Simulation summary

HSE06 gives a L12 AgPt3(311) slab (5.9 Å film) a calculated energy band gap of 0.00 eV. HSE12s+SOC gives a N2TaY(010) slab [#62] (8.0 Å film) a calculated energy band gap of 0.00 eV. r2SCAN predicts that a Nb4Pt(100) slab [#12] (13.2 Å film) has a calculated energy band gap of 0.00 eV. HSE06 gives the (100) surface of Ba2MgF6 [I4/mmm] (6.0 Å film) a calculated energy band gap of 7.82 eV. GW (G0W0@r²SCAN) predicts that a two-dimensional (2D) nanosheet of gamma-InSe (2 layers) has a calculated energy band gap of 2.30 eV. As measured, InSe (rhombohedral gamma, R3m) has a band gap of 1.34 eV (few layers, 12 nm, photoluminescence). PBEsol gives TaVN [Cm] a calculated energy band gap of 0.00 eV. HISS gives CaCuSi2 [#63] a calculated energy band gap of 0.00 eV. HSEsol predicts that a KOTl(010) slab [#12] (3.6 Å film) has a calculated energy band gap of 2.53 eV. HSEsol predicts that a Hf2Rh3Zr3(100) slab [#71] (5.1 Å film) has a calculated energy band gap of 0.00 eV. HSEsol gives AlMo [#129] a calculated energy band gap of 0.00 eV. r²SCAN50 gives NaO [P-6m2] a calculated energy band gap of 7.25 eV. HSE06 gives the (101) surface of rutile VO2 [P42/mnm] (11.9 Å film) a calculated energy band gap of 0.00 eV. In experiments on bulk VO2 (phase not stated), the band gap is 0.67 eV (semiconducting state, below transition). HSE06 predicts that ordered Hg0.5Zn0.5S [#33] has a calculated energy band gap of 1.71 eV. HISS predicts that the (110) surface of Co2NiGa3 [P4/mmm] (5.9 Å film) has a calculated energy band gap of 0.00 eV. HSEsol gives HfNiSb [#51] a calculated energy band gap of 0.00 eV. GW (G0W0@PBEsol) predicts that a Ca2MgO3(001) slab [#71] (14.6 Å film) (remark: doubtful) has a calculated energy band gap of 3.70 eV. PBEsol gives the (101) surface of Pt2Ag3 [I4/mmm] (11.0 Å film) a calculated energy band gap of 0.00 eV. HISS predicts that a GaNb4Sb2(101) slab [#140] (8.9 Å film) has a calculated energy band gap of 0.00 eV. PBEsol predicts that the (110) surface of HfZrO4 [I41/amd] (3.6 Å film) has a calculated energy band gap of 3.46 eV. r2SCAN predicts that Au2PdZn3Zr3 [#189] has a calculated energy band gap of 0.00 eV. PBEsol gives BNb2Ru6 [#225] a calculated energy band gap of 0.00 eV. mTASK gives Br5ClPdTl2 [#107] a calculated energy band gap of 1.37 eV. HSE06 gives a LaRhSn3(100) slab [#107] (9.5 Å film) a calculated energy band gap of 0.00 eV. HSE06 predicts that an AsCaNNi(100) slab [#129] (3.7 Å film) has a calculated energy band gap of 0.31 eV. PBEsol+D3(BJ) gives Ag8Sn [#139] a calculated energy band gap of 0.00 eV. r2SCAN predicts that a Cd2PbSeTe2(010) slab [#8] (6.8 Å film) has a calculated energy band gap of 1.51 eV. r2SCAN predicts that an AuCuPd6Sn4(10-10) slab [#164] (11.7 Å film) has a calculated energy band gap of 0.00 eV. PBEsol predicts that an Ag3Al2Ga(010) slab [#59] (4.4 Å film) has a calculated energy band gap of 0.00 eV. rev-vdW-DF2 gives the (001) surface of PbTe2 [Pnnm] (7.1 Å film) a calculated energy band gap of 0.00 eV. HSE06 gives GePbSe2 [#8] a calculated energy band gap of 0.68 eV. N12-SX gives ordered Cs1.5Rb0.5GeCl3Br [#38] a calculated energy band gap of 2.48 eV. HSEsol predicts that an ordered Mg0.5Cd0.25Zn0.25O(11-20) slab [#156] (5.0 Å film) has a calculated energy band gap of 3.06 eV.